Calculated properties

Q: What does HSE give for a neutral interstitial oxygen atom (O_i) in La4SbP2Se (P2/m) (32-atom cell, chemical potentials of the pure elements) (remark: doubtful: it includes the strain energy of another functional's geometry)?
A: The E_form is -3.21 eV.

Task: estimate the GGA-PBEsol result for a (100)-oriented InZn2AgSr surface (Imm2) (8.7 Å thick).
Answer: density of electronic states g(E) within roughly 0.2 eV on either side of the Fermi level 0.603 states/eV per atom

Q: What does B1WC give for alpha-SnS (Pnma)?
A: The computed largest gap near E_F is 1.561 eV and the computed energy gap between occupied and unoccupied states is 1.561 eV.
Experiment gives SnS (Pnma) a band gap of 1.05 eV (alpha-SnS, orthorhombic Pnma).

Q: What does MS-PBEl give for a neutral oxygen interstitial (O_i) in HCrO2 (Cc) (32-site supercell)?
A: The total spin magnetic moment of the cell is 0.001 μB and the largest local spin magnetic moment μ_spin is 2.842 μB.

Task: estimate the DFT-LDA result for ordered In0.25Al0.625Ga0.125Se0.5S0.5 (Cm) (remark: doubtful: it includes the strain energy of another functional's geometry).
Answer: E_form -0.73 eV per atom

Q: What does PET-OMAD-S (machine-learned potential) give for a (11-20)-oriented ordered V2In0.5Al0.5C surface (P-6m2) (5.9 Å thick)?
A: The surface formation energy is 2.69 J/m².

Task: estimate the HSE result for aluminum-site germanium (GeAl) in AlK3O3 (C2/m) (1/4 substitution).
Answer: lattice parameter a 7.045 angstrom, b 11.10 angstrom, unit-cell edge length c 6.465 angstrom, average distance from the impurity site to the 4 nearest atoms 1.880 angstrom and ΔV_atom/V_atom 1.214 %

Task: estimate the r²SCAN result for a (100)-oriented In2Ti5Sb surface (I4/mmm) (8.3 Å thick).
Answer: vacuum work function 4.13 eV

Task: estimate the HSE12 result for Sn2RhLa (Cmcm).
Answer: computed band gap 0.00 eV

Q: What does r²SCAN give for a neutral titanium-on-zirconium antisite (TiZr) (site 3 of 4) in ordered Zr1.25Ti0.75N (Pmm2) (36-site supercell)?
A: The density of electronic states g(E) within roughly 0.4 eV on either side of the Fermi level is 0.502 states/eV per atom.

Q: What does GGA-PBEsol give for a neutral vacant tin site (VSn) in SnCdAs2 (P-4m2) (32-atom cell, chemical potentials of the pure elements) (remark: doubtful)?
A: The E_form is 2.73 eV.

Task: estimate the GGA-PBEsol result for InFrO2 (I-42d).
Answer: computed band gap 1.67 eV